DFT results

At the DFT (PBE) level, Zn2EuGe2 in I4/mmm shows a largest spin moment on one atom of 6.564 μB. At the DFT (PBEsol) level, BiFeSrPbO6 in F-43m (remark: not the ground state) shows a largest spin moment on one atom of 2.411 μB. According to rev-vdW-DF2, 2H-molybdenum ditelluride in P6_3/mmc ((0001) biaxial strain, ε = +3%) has a lattice constant a of 3.640 Å, a lattice constant c of 13.85 Å, a density of 7.339 g/cm³, a mean distance to the nearest neighbour of 2.753 Å, a shortest distance from Mo to its first shell of neighbours of 2.753 Å and a longest distance from Mo to its first shell of neighbours of 2.753 Å. Experimentally, unstrained MoTe2 (hexagonal, P63/mmc) has a density of 7.7 g/cm³ (298 K). Experimentally, unstrained MoTe2 (P63/mmc) has a = 3.518, c = 13.974 Å (diffraction). According to r2SCAN meta-GGA, AlB3N4 in P-43m (uniaxial [111] strain of +4.5%, laterally clamped) has a computed band gap of 4.0 eV. At the DFT (PBE) level, Al3Ag in Cmmm (uniaxial strain ∥ [010]: -0.8%) shows a density of states within about 0.2 eV of the Fermi level of 0.357 states/eV per atom. At the rev-vdW-DF2 level, Mo3NbS7Se in Pm shows an energy of formation of -1.0 eV per atom. According to DFT (PBE), ordered GeS0.5Te0.5 in Pm ((001) biaxial strain, ε = +2%) has an energy relative to the unstrained cell of 4.614 meV/atom and a mean in-plane stress, positive in tension of 1.504 GPa. According to rVV10, MoVCl6 in P-31m has a computed band gap of 0.0 eV. According to DFT (PBEsol), SnBaCs2I6 in P4/m ((001) biaxial strain, ε = -1%) has a strain normal to the (001) plane of 0.373 %. According to DFT (PBE), Al2CoIr in P4/mmm has a density of states within about 0.2 eV of the Fermi level of 0.277 states/eV per atom, a spin polarisation near the Fermi level of 28.58 %, a largest spin moment on one atom of 0.354 μB, a Drude plasma energy (mean over directions) of 4.056 eV, a Drude plasma energy (in the basal plane) of 4.215 eV and a Drude plasma energy (along c) of 3.717 eV. According to LAK, Ti2ZrBa3O9 in Cmm2 has a mean electron mass of 0.73 electron masses. According to PET-OMAD-S (machine-learned potential), ordered Ga0.5Al0.5P in P-4m2 ((110)-plane biaxial strain: +2.4%, cell clamped out of plane) has an energy relative to the unstrained cell of 12.57 meV/atom and a mean in-plane stress, positive in tension of 3.942 GPa. According to DFT (PBEsol), RhRu3 in Pm-3m has a density of states within about 0.2 eV of the Fermi level of 0.947 states/eV per atom and a mean Fermi velocity of 6.286 10⁵ m/s. At the PBE+D4 level, monoclinic NaOH in P21/m (+2% biaxial strain in the (001) plane, other dimensions held) (remark: doubtful) shows a hole mass (harmonic mean over directions) of 1.378 m_e. At the DFT (PBE) level, AgNi in P4/mmm shows a lowest optical phonon at the zone centre (negative if imaginary) of 157.2 cm⁻¹. According to DFT-LDA, MoAsF in R3m (uniaxial strain ∥ [1-100]: +2.25%) has a computed band gap of 1.1 eV. At the PET-OMAD-S (machine-learned potential) level, Li4Rh2HgSi in R3m shows a bulk modulus of 89 GPa. At the r2SCAN meta-GGA level, fluorite-type In2Pt shows a density of states within about 0.2 eV of the Fermi level of 0.365 states/eV per atom and a mean Fermi velocity of 11.85 10⁵ m/s. According to DFT-LDA, Fe4P in Pm-3m (remark: doubtful) has a net moment of 1.4 μB per atom. At the PET-MAD-S 1.6 (machine-learned potential) level, K2TeBr6 in P4/mnc shows an energy of formation of -1.3 eV per atom. At the vdW-DF-cx level, Be3CaO8 in R-3 shows a computed smallest direct gap of 2.262 eV. According to PBE+D3(BJ), ordered NbS1.5Te0.5 in Imm2 has a volume of 21 Å³ per atom. According to DFT (PBEsol), a 2D form of manganese(II) bromide (biaxial in-plane strain ε = +1.5%) (remark: without LO-TO splitting) has a top optical phonon of 231 cm⁻¹. According to DFT (PBE), zircon-type gadolinium vanadate ((110) biaxial strain, ε = -1%) has a mean electron mass of 1.09 electron masses. At the DFT (PBEsol) level, CuTiSb in P6_3/mmc (cell parameters taken from TiCuBi) shows a density of states within about 0.2 eV of the Fermi level of 0.992 states/eV per atom, a spin polarisation near the Fermi level of 3.76 % and a largest spin moment on one atom of 0.571 μB. According to PET-OMAD-S (machine-learned potential), ordered Sc0.25In0.5Al0.25N in P4mm has a volume of 11 Å³ per atom. According to DFT (PBE), AuZn in Pm-3m (on the lattice of CuZn) (remark: without LO-TO splitting) has a top optical phonon of 230 cm⁻¹. At the PET-OMat-S (machine-learned potential) level, Au3RbSe2 in P-3m1 ((0001) biaxial strain, ε = +2.4%) shows an energy relative to the unstrained cell of 1.329 meV/atom and a mean in-plane stress, positive in tension of 0.276 GPa. According to DFT (PBEsol), Ni5Fe2Mn in C222 has a volume of 11 Å³ per atom. At the PET-OMat-S (machine-learned potential) level, Mo2WAl in P2/m ((100)-plane biaxial strain: +1.6%, cell clamped out of plane) shows an energy relative to the unstrained cell of 12.06 meV/atom and a mean in-plane stress, positive in tension of 7.449 GPa. At the DFT (PBE) level, ordered Mg0.4Zn0.6S0.8Se0.2 in R3m shows a lattice constant a of 3.952 Å, a lattice constant c of 48.68 Å, a density of 3.420 g/cm³ and a mean distance to the nearest neighbour of 2.399 Å. According to r²SCAN+rVV10, HfSi3C4 in P3m1 (remark: doubtful: it includes the strain energy of another functional's geometry) has an energy of formation of -0.3 eV per atom.